First-principles data

| Crystal | Space group | System | Theory | Remark | Result | expt. |
|---|---|---|---|---|---|---|
| ScAgGeO4 | I-4 | - | WC | - | formation energy -1.9 eV per atom | - |
| LiRhSSe | R3m | - | PBEsol+DMFT | - | largest lasting moment of a d shell in the paramagnet 0.016 μB; largest instantaneous moment of a d shell 1.161 μB | - |
| Li2BaCaAs2 | P-3m1 | - | MACE-MPA-0 (machine-learned potential) | - | elastic constant C44 28.77 GPa; Poisson's ratio (Hill average) 0.231; longitudinal speed of sound in a polycrystal 4.395 km/s; transverse speed of sound in a polycrystal 2.599 km/s; elastic Debye temperature 298.6 K | - |
| HgZn2CdSSe3 | Cm | +1.5% biaxial strain in the (001) plane | HSE06 | - | theoretical smallest direct gap 1.312 eV; energy relative to the unstrained cell 2.709 meV/atom; mean in-plane stress, positive in tension 1.142 GPa | - |
| ZnPtHf$_4$ | Cmmm | - | TM | doubtful: it includes the strain energy of another functional's geometry | formation energy -0.4 eV per atom | - |
| chalcopyrite zinc silicon arsenide | - | at a pressure of 2 GPa | PBEsol+D3 | - | volume 20 Å³ per atom | - |
| Mn$_3$BeSe$_4$ | R3m | at the lattice parameters of BeZn$_3$Se$_4$ | r²SCAN | - | theoretical band gap 0.1 eV | - |
| ZnHg$_3$Se$_2$Te$_2$ | R3m | - | LDA | without LO-TO splitting | highest zone-center phonon 193 cm⁻¹ | - |
| ZrMoSiGe | Pmm2 | - | HSE06 | - | theoretical band gap 0.0 eV | - |
| AlFeMn$_2$ | F$\bar{4}$3m | - | HSE06 | - | volume 15 Å³ per atom | - |
| PtPd3 | R-3m | - | r²SCAN | - | lowest optical phonon at the zone centre (negative if imaginary) 54.53 cm⁻¹ | - |
| Al$_2$Rh$_3$Fe | P4/mmm | - | LDA | - | density of states within about 0.4 eV of the Fermi level 0.542 states/eV per atom; spin polarisation near the Fermi level -46.77 %; largest spin moment on one atom 2.984 μB | - |
| SrMgTaPt2 | I-4m2 | - | HSE06 | - | theoretical band gap 0.0 eV | - |
| Sc2InN3 | P2/m | - | PET-OMAD-S (machine-learned potential) | - | shear modulus (Hill average) 124.5 GPa; Young's modulus (Hill average) 307.5 GPa; Poisson's ratio (Hill average) 0.234; longitudinal speed of sound in a polycrystal 7.819 km/s; transverse speed of sound in a polycrystal 4.605 km/s; elastic Debye temperature 670.6 K | - |
| Ba$_2$N (dibarium nitride) | P4/nmm | - | PET-MAD-S 1.6 (machine-learned potential) | - | volume 44 Å³ per atom | Ba2N (R-3m): volume = 35.03 Å³/atom (293 K, diffraction) |
| ZnNiPtTi | I$\bar{4}$m2 | -1.5% uniaxial strain parallel to [100] | HSE06 | - | energy relative to the unstrained cell 0.679 meV/atom; uniaxial stress, positive in tension -1.087 GPa | - |
| GaAuSe$_2$ | I$\bar{4}$2d | - | optB88-vdW | - | volume 26 Å³ per atom | - |
| In$_4$P$_3$Sb | Amm2 | - | LC-ωPBE | - | theoretical band gap 4.9 eV | - |
| Al$_2$MgSe$_4$ | I$\bar{4}$2m | - | PBEsol | - | formation energy -0.9 eV per atom | - |
| SnHgLi$_2$TeSe$_3$ | Cm | - | r²SCAN | - | mean distance from the Li site to its 4 nearest neighbours 2.590 Å | - |
| Mg2Si | Fm-3m | -1% uniaxial strain along [111] | HSE06 | - | lattice constant a 6.316 Å; density 2.022 g/cm³; mean distance to the nearest neighbour 2.717 Å; shortest distance from Si to its first shell of neighbours 2.717 Å; longest distance from Si to its first shell of neighbours 2.741 Å; mean transverse strain 0.174 % | unstrained Mg2Si (fluorite, Fm-3m): a = 6.37 Å, density = 1.95 g/cm³ (calculated from lattice constant) |
| PtSiGe | Pmn2$_1$ | - | PET-OMat-S (machine-learned potential) | - | lowest optical phonon at the zone centre (negative if imaginary) 69.81 cm⁻¹ | - |
| AlTlBiAsTe4 | P2/m | - | PBEsol | - | volume 29 Å³ per atom | - |
| TaNb$_5$ | C2/m | - | HSE06 | - | formation energy 0.0 eV per atom | - |